Benchmark for C6H5AlO6P2 (P21/c)

### Volume
| source | value | notes |
|---|---|---|
| r2SCAN+rVV10 | 10.23 Å³/atom | calculated |
| experiment | 10.54 Å³/atom | 295 K, diffraction |